| Crystal | Space group | System | measured | Method | Remark | Result |
|---|---|---|---|---|---|---|
| Ga5Al3Sb3As5 | P3m1 | - | - | PET-OMAD-S (machine-learned potential) | - | volume 25 Å³ per atom |
| Zn₃MgP₂S | P4/mmm, #123 | - | - | LAK | doubtful: it includes the strain energy of another functional's geometry | formation energy -0.2 eV per atom |
| ordered Ni₂Ge₀.₅Si₀.₅ | Pmmn, #59 | ε_[010] = +0.8%, uniaxial | - | MACE-MPA-0 (machine-learned potential) | - | volume 11 Å³ per atom |
| ScGaS3 | P3m1 | - | - | PBE+D3(BJ) | doubtful | shortest distance from S to its first shell of neighbours 2.222 Å |
| MnGa2SiO6 | P-6m2 | at 3 GPa | - | PBEsol | - | magnetic moment 0.4 μB per atom |
| tetragonal perovskite Ti₂LaLiO₆ | - | - | - | PBE | - | volume 12 Å³ per atom |
| BaPbP (barium lead phosphide) | P6̄m2, #187 | - | - | MACE-MPA-0 (machine-learned potential) | - | elastic constant C11 57.14 GPa; elastic constant C12 65.54 GPa; elastic constant C13 15.38 GPa; elastic constant C33 62.06 GPa; elastic constant C44 14.59 GPa |
| In₂AlP₃ (indium aluminum phosphide) | I4̄m2, #119 | - | - | PBE+D3(BJ) | - | hole mass (harmonic mean over directions) 0.211 m_e; shear modulus (Hill average) 35.67 GPa; Young's modulus (Hill average) 91.93 GPa; elastic constant C11 129.2 GPa; elastic constant C12 32.78 GPa |
| orthorhombic CoP | - | - | formation enthalpy = -35 kcal/mol (298 K) | PET-OMat-S (machine-learned potential) | - | formation energy -0.6 eV per atom |
| B2 MgAg | Pm-3m | - | C44 = 48 GPa (B2, single crystal, 298 K) | r²SCAN | - | elastic constant C44 55.01 GPa; Poisson's ratio (Hill average) 0.301; longitudinal speed of sound in a polycrystal 4.340 km/s; transverse speed of sound in a polycrystal 2.315 km/s; elastic Debye temperature 294.0 K |
| Li₂MnF₆ (lithium manganese fluoride) | P4₂/mnm, #136 | - | - | RPBE | - | magnetic moment 0.3 μB per atom |
| Ag | R3̄m, #166 | 8 GPa | Ag (phase not stated) at ambient pressure: band gap = 0 eV (a metal, no gap) | SCC-DFTB (tight binding) | - | computed band gap 0.0 eV |
| Ni₆MoSi₆ (nickel molybdenum silicide) | P6/mmm, #191 | - | - | PBE | - | volume 12 Å³ per atom |
| ordered Sn₀.₂₅Si₀.₇₅ | Pmma, #51 | ε_[010] = +1.5%, uniaxial | - | PBE | doubtful | energy relative to the unstrained cell 1.698 meV/atom |
| Ga₃PAs₂ | I4̄m2, #119 | - | - | PBE | - | elastic Debye temperature 350.4 K |
| ordered Sn₀.₅Ge₀.₅O₂ | P2₁/c, #14 | -0.5% biaxial strain parallel to (001) | - | HSE06@PBE | - | computed smallest direct gap 2.905 eV |
| HfTi₂VO₈ (hafnium titanium vanadium oxide) | Cm, #8 | +3% biaxial strain parallel to (001) | - | PBE+U | - | largest spin moment on one atom 1.067 μB |
| ScAlO₃ (scandium aluminum oxide) | Cm, #8 | ε_[100] = -1.6%, uniaxial | unstrained ScAlO3 (Pnma): volume = 9.30 Å³/atom (diffraction) | r²SCAN | - | volume 11 Å³ per atom |
| intermetallic Mg₂Bi | P6/mmm, #191 | - | - | PBE | - | lattice constant a 5.123 Å; lattice constant c 3.461 Å; density 5.436 g/cm³; mean distance to the nearest neighbour 3.114 Å; shortest distance from Bi to another atom 3.427 Å |
| ordered GaP₀.₂₅Sb₀.₇₅ | Pmm2, #25 | - | - | r²SCAN | - | volume 26 Å³ per atom |
| Ta₂NbN₃ (tantalum niobium nitride) | Cm, #8 | -0.8% biaxial strain parallel to (001) | - | MACE-MPA-0 (machine-learned potential) | - | energy relative to the unstrained cell 2.626 meV/atom; mean in-plane stress, positive in tension -4.878 GPa |
| YAlO₃ (yttrium aluminum oxide) | R32, #155 | - | YAlO3 (P63/mmc): volume = 12.34 Å³/atom (diffraction) | vdW-DF-cx | - | volume 11 Å³ per atom |
| ZrMoN₂ (zirconium molybdenum nitride) | P3̄m1, #164 | - | - | PET-OMat-S (machine-learned potential) | - | shear modulus (Hill average) 147.2 GPa; Young's modulus (Hill average) 371.2 GPa; elastic constant C11 393.4 GPa; elastic constant C12 121.1 GPa; elastic constant C13 213.2 GPa; elastic constant C33 514.5 GPa |
| ordered Ga₀.₅Al₀.₅P | P4̄m2, #115 | - | - | r2SCAN+rVV10 | - | volume 20 Å³ per atom |